DFT results

compound	symmetry	method	volume [Å^3/atom]	expt.
rutile SnO2	P42/mnm	DFT-LDA	12.2	volume = 11.91 Å³/atom (diffraction)
In2GaBN4	No. 6	PET-MAD-S 1.6 (machine-learned potential)	12.0	-